DFT results

Crystal	Symmetry	Case	Theory	V/N [A^3/atom]	experiment
10H-SiC	P3m1	-	PET-OMAD-S (machine-learned potential)	10.3	volume 10.34 Å³/atom (diffraction)
ordered Sc0.5In0.5N	C2/m	biaxial ε∥ = +1.6%, (001) plane	PET-MAD-S 1.6 (machine-learned potential)	12.2	-
wurtzite AlAs	-	biaxial ε∥ = +1.2%, (10-10) plane	DFT-r2SCAN	23.3	unstrained AlAs (F-43m): volume 22.67 Å³/atom (diffraction)
PtIn2	Fm-3m	-	DFT-r2SCAN	22.0	volume 21.48 Å³/atom (diffraction)
CoNiB2	P2_1/m	-0.8% [001] uniaxial strain	DFT-PBEsol	7.7	-
CsRbZrCl6	F-43m	-0.8% [110] uniaxial strain	PET-OMAD-S (machine-learned potential)	29.7	-
Ti4FeIr2Cu	R-3m	-	MACE-MPA-0 (machine-learned potential)	14.6	-
ordered Zr0.5Ti0.5	Pm-3m	5 GPa	DFT-PBEsol	18.4	-